ScN (space group F-43m), on the lattice of InN by PBE => relative permittivity εr (electronic contribution, averaged over directions) 6.628; vs lab value: ScN (Fm-3m): electronic permittivity 8.3 (film, spectroscopic ellipsometry)
w-boron nitride by LDA => relative permittivity εr (electronic contribution, averaged over directions) 4.606; vs lab value: BN (phase not stated): electronic permittivity 4.5 (optical dielectric constant)
ordered In0.5Al0.5N (space group P3m1, no. 156), at 15 GPa by PBEsol (remark: doubtful) => relative permittivity εr (electronic contribution, averaged over directions) 5.975, n∞ (orientational average) 2.444
AlP (space group F-43m), on the lattice of AlAs by PBEsol => relative permittivity εr (electronic contribution, averaged over directions) 8.648, n∞ (orientational average) 2.941, refractive index difference ne − no 0.000; vs lab value: unstrained AlP (F-43m): refractive index 2.97 (at the band-gap photon energy); unstrained AlP (sphalerite, F-43m): electronic permittivity 7.5 (derived from refractive index measurements)
WSSe (space group Pm, no. 6) by PBE+D3(BJ) (remark: doubtful) => relative permittivity εr (electronic contribution, averaged over directions) 12.40, n∞ (orientational average) 3.521
tantalum pentoxide (Ta2O5) (space group Cmmm, no. 65), +1% uniaxial strain along [010] by PBE => relative permittivity εr (electronic contribution, averaged over directions) 5.446, n∞ (orientational average) 2.334; vs lab value: unstrained Ta2O5 (phase not stated): electronic permittivity 4.84 (refractive index squared), refractive index 2.28 (at 400 nm)
K2Be2AsP (space group P-6m2, no. 187) by PBEsol (remark: doubtful) => relative permittivity εr (electronic contribution, averaged over directions) 6.755
B1 silver chloride, started as rocksalt by r²SCAN => relative permittivity εr (electronic contribution, averaged over directions) 4.523, n∞ (orientational average) 2.127, refractive index difference ne − no 0.000; vs lab value: electronic permittivity 4 (table mostly at 300 K), refractive index 2.0638 (at 600 nm, 297.05 K)
SrHF (space group F-43m) by PW91 => relative permittivity εr (electronic contribution, averaged over directions) 2.761, n∞ (orientational average) 1.662, refractive index difference ne − no 0.000
Rb4CdAsP (space group R3m, no. 160) by PBEsol (remark: doubtful) => relative permittivity εr (electronic contribution, averaged over directions) 5.203, n∞ (orientational average) 2.281
vacancy-ordered double perovskite potassium hexabromoplatinate(IV), on the lattice of K2PtCl6 by PBE (remark: doubtful) => relative permittivity εr (electronic contribution, averaged over directions) 4.945
vacancy-ordered double perovskite Rb2SnCl6 (space group Fm-3m), +3% uniaxial strain along [110] by PBEsol => relative permittivity εr (electronic contribution, averaged over directions) 2.929, n∞ (orientational average) 1.711; vs lab value: unstrained Rb2SnCl6 (Fm-3m): refractive index 1.658 (at 589 nm)
Al3GaAs4 (space group P-43m), -2.25% biaxial strain in the (111) plane by PBEsol (remark: doubtful) => relative permittivity εr (electronic contribution, averaged over directions) 10.35
ordered Cd0.5Zn0.5S (space group P3m1, no. 156), +0.5% biaxial strain in the (0001) plane by PBEsol (remark: doubtful) => relative permittivity εr (electronic contribution, averaged over directions) 6.244, n∞ (orientational average) 2.499
3C-silicon carbide by r²SCAN => relative permittivity εr (electronic contribution, averaged over directions) 6.518, n∞ (orientational average) 2.553, refractive index difference ne − no 0.000; vs lab value: electronic permittivity 6.52 (3C, index squared extrapolated to zero photon energy, refractive index extrapolation), refractive index 2.65 (cubic, at 589 nm); SiC (phase not stated): size of the birefringence 0.043 (visible)
zircon (ZrSiO4), -3% uniaxial strain along [110] by PBEsol => relative permittivity εr (electronic contribution, averaged over directions) 4.230, n∞ (orientational average) 2.057; vs lab value: unstrained ZrSiO4 (zircon, I41/amd): electronic permittivity 3.84 (at optical frequencies, approximate), refractive index 1.96
HfZrS4 (space group P2/m), +4.5% shear strain between [010] and [100] by PBE+D3(BJ) (remark: doubtful) => relative permittivity εr (electronic contribution, averaged over directions) 9.650, n∞ (orientational average) 3.106
wurtzite zinc selenide (space group P63mc, no. 186) by PBEsol (remark: doubtful) => relative permittivity εr (electronic contribution, averaged over directions) 7.243, n∞ (orientational average) 2.691; vs lab value: ZnSe (F-43m): electronic permittivity 5.7, refractive index 2.4 (at 2500 nm)
ideal β-cristobalite GeO2 (space group Fd-3m), on the lattice of TiO2 by LDA (remark: doubtful) => relative permittivity εr (electronic contribution, averaged over directions) 2.877, n∞ (orientational average) 1.696; vs lab value: unstrained GeO2 (P42/mnm): electronic permittivity 4.4 (along c); unstrained GeO2 (amorphous): refractive index 1.62
ordered AlSb0.5As0.5 (space group P-4m2, no. 115) by PBE (remark: doubtful) => relative permittivity εr (electronic contribution, averaged over directions) 11.35, n∞ (orientational average) 3.369
ZnTe (space group F-43m), -0.75% biaxial strain in the (001) plane by PBE (remark: doubtful) => relative permittivity εr (electronic contribution, averaged over directions) 9.186; vs lab value: unstrained ZnTe (zincblende, F-43m): electronic permittivity 7.3
tin disulfide (SnS2) (space group Fd-3m, no. 227), +1% uniaxial strain along [110] by PBEsol (remark: doubtful) => relative permittivity εr (electronic contribution, averaged over directions) 7.299, n∞ (orientational average) 2.702; vs lab value: unstrained SnS2 (P-3m1): electronic permittivity 7.6 (in the basal plane), refractive index 2.85 (in the basal plane)
HgF2 (space group Fm-3m), at 2.5 GPa by PBE+D3(BJ) (remark: doubtful) => relative permittivity εr (electronic contribution, averaged over directions) 3.814, n∞ (orientational average) 1.953
LiI (space group Fm-3m) by PBE+D3 => relative permittivity εr (electronic contribution, averaged over directions) 4.247, n∞ (orientational average) 2.061, refractive index difference ne − no 0.000; vs lab value: electronic permittivity 3.8 (tabulated), refractive index 1.955 (NaCl type, at 589 nm, 291 K)
TiSiC2 (space group P63mc, no. 186) by PBEsol (remark: doubtful) => relative permittivity εr (electronic contribution, averaged over directions) 13.06, n∞ (orientational average) 3.615
willemite-II Si3N4 (space group I-43d) by PBEsol => relative permittivity εr (electronic contribution, averaged over directions) 4.722; vs lab value: Si3N4 (amorphous): electronic permittivity 4.2
cubic zinc sulfide, -2.4% uniaxial strain along [110] by RPBE => relative permittivity εr (electronic contribution, averaged over directions) 5.768, n∞ (orientational average) 2.402; vs lab value: unstrained ZnS (sphalerite, F-43m): electronic permittivity 5.2, refractive index 2.35 (at 589 nm)
ordered Hf0.5Zr0.5O2 (space group P-4m2, no. 115), +3% biaxial strain in the (100) plane by LDA => relative permittivity εr (electronic contribution, averaged over directions) 5.205, n∞ (orientational average) 2.281
InGaO3 (space group R3c), +3% biaxial strain in the (0001) plane, other dimensions held by PBEsol (remark: doubtful) => relative permittivity εr (electronic contribution, averaged over directions) 5.228, n∞ (orientational average) 2.286
hafnium silicate (HfSiO4) (space group I-4m2, no. 119) by PBE => relative permittivity εr (electronic contribution, averaged over directions) 3.785, n∞ (orientational average) 1.946, refractive index difference ne − no 0.038; vs lab value: HfSiO4 (phase not stated): electronic permittivity 3.8
tetragonal BaTiO3 (space group P4mm), at 8 GPa by PBEsol => relative permittivity εr (electronic contribution, averaged over directions) 6.641, n∞ (orientational average) 2.577; vs lab value: BaTiO3 (P4mm) at ambient pressure: electronic permittivity 5.4; BaTiO3 (perovskite, P4mm) at ambient pressure: refractive index 2.4
lead bromide (PbBr2) (space group P42/mnm, no. 136), -1% biaxial strain in the (001) plane by PBEsol => relative permittivity εr (electronic contribution, averaged over directions) 5.212, n∞ (orientational average) 2.283; vs lab value: unstrained PbBr2 (Pnma): refractive index 2.53 (white light)